According to PBE, the (11-20) facet of rubidium platinum carbide (Rb2PtC2) in P-3m1, trigonal (11.0 Å film) has an ionization energy of 2.03 eV. At the HSE06@PBE level, the (1 1 0) facet of zinc-blende gallium arsenide in F-43m, cubic (4.1 Å film) shows an ionization energy of 5.63 eV. Measurements on it find an ionisation energy of 5.56 eV ((110) face). According to HSE06+D3(BJ), a two-dimensional structure of gallium aluminum oxide (GaAlO3) in R3m, rhombohedral (1 layer) (remark: doubtful) has an ionization energy of 9.62 eV. At the PBE level, the (11-20) facet of CuPt-type InAlP2 (16.2 Å film) shows an ionization energy of 5.37 eV. At the PBEsol level, the (10-10) facet of wurtzite boron phosphide in P63mc, hexagonal (5.5 Å film) shows an ionization energy of 5.44 eV. According to PW91, the (0 1 0) facet of yttrium scandium gallium nitride (Y2ScGaN4) in Cm, monoclinic (6.5 Å film) has an ionization energy of 2.94 eV. At the r2SCAN level, a two-dimensional structure of In2 Sb4 Se6 Te3 shows an ionization energy of 5.57 eV. At the PBEsol level, the (11-20) facet of As2 Ga5 P1 Sb2 in R3m, rhombohedral (6.2 Å film) shows an ionization energy of 4.91 eV. According to RPBE, the (0 1 0) facet of Al1 As2 Ga3 P2 in Cm, monoclinic (9.8 Å film) has an ionization energy of 5.06 eV. At the PBEsol level, the (1 0 0) facet of α-PbO2-type titanium dioxide (9.1 Å film) shows an ionization energy of 7.79 eV. Experimentally, TiO2 (anatase, I41/amd) has an ionisation energy of 7.3 eV (valence band maximum relative to vacuum). According to PBE, a slab model of the (110) surface of ZnSe (zinc selenide) (about 12 Å thick, with S for the outermost Se) has an ionization energy of 5.74 eV. At the HSE06 level, the (1 1 0) facet of zinc-blende gallium antimonide (8.6 Å film) shows an ionization energy of 4.90 eV. As measured, it has an ionisation energy of 4.76 eV (single crystal, (110) face, photoelectric threshold). According to PBE, a sheet of HfZrPt2Se8 has an ionization energy of 5.51 eV. At the PBEsol+D3 level, a slab model of the (11-20) surface of Br1 K1 O3 (about 12 Å thick, with S for the outermost O) shows an ionization energy of 6.17 eV. At the LDA level, the (110) surface of SnGeSe2 in Cmc21 (12.5 Å film) shows an ionization energy of 4.72 eV. According to LDA, the (11-20) facet of Al4 As1 P3 in R3m, rhombohedral (5.9 Å film) has an ionization energy of 5.58 eV. According to HSE06@PBE, a two-dimensional structure of Bi4 Sb2 Te9 has an ionization energy of 5.32 eV. At the LDA level, the (11-20) facet of Al1 As1 Ga1 N1 in R3m, rhombohedral (5.3 Å film) shows an ionization energy of 5.05 eV. According to LDA, a sheet of In2TeSe in R3m (1 layer) (remark: doubtful) has an ionization energy of 5.69 eV. At the LDA level, the (11-20) facet of Hg1 Mg3 S2 Se2 in P3m1, trigonal (4.1 Å film) shows an ionization energy of 6.03 eV. At the HSE06 level, the (1 1 0) facet of HfTiO4 (hafnium titanate) in I41md, tetragonal (4.7 Å film) shows an ionization energy of 8.94 eV. According to PBEsol, the (11-20) facet of indium gallium aluminum phosphide (InGaAlP3) in P3m1, trigonal (6.0 Å film) has an ionization energy of 5.47 eV. At the HSE06@PBE level, the (11-20) facet of indium gallium phosphide (InGa3P4) in P3m1, trigonal (9.9 Å film) shows an ionization energy of 5.77 eV. According to HSE06@PBE, the (11-20) facet of As1 Ga2 P1 in P3m1, trigonal (3.9 Å film) has an ionization energy of 6.07 eV. At the PBEsol+D3(BJ) level, the (11-20) facet of Li2 Na2 Se1 Te1 in R3m, rhombohedral (7.1 Å film) shows an ionization energy of 4.63 eV. According to PBEsol, the (11-20) surface of In2Ga3As5 in R3m (8.3 Å film) has an ionization energy of 4.96 eV. At the LDA level, the (1 0 0) facet of Cd2 S1 Se1 in Pmn21, orthorhombic (4.2 Å film) shows an ionization energy of 6.15 eV. At the PBEsol+D3(BJ) level, the (0001) surface of alpha-quartz SiO2 in P3221 (9.2 Å film) shows an ionization energy of 8.39 eV. In experiments on SiO2 (amorphous), the ionisation energy is 9.4 eV. At the PBEsol level, the (0001) facet of quartz-type germanium dioxide (5.7 Å film) shows an ionization energy of 8.15 eV. According to r2SCAN+D3(BJ), a two-dimensional structure of Hf2 S1 Se3 in Pm, monoclinic (1 layer) has an ionization energy of 6.02 eV. At the HSE06@PBE level, the (0 1 0) facet of magnesium zinc sulfide (MgZn2S3) in Cc, monoclinic (17.2 Å film) shows an ionization energy of 6.84 eV. According to PBE0@PBE, the (0 0 1) facet of tetragonal strontium molybdate (9.1 Å film) has an ionization energy of 8.80 eV.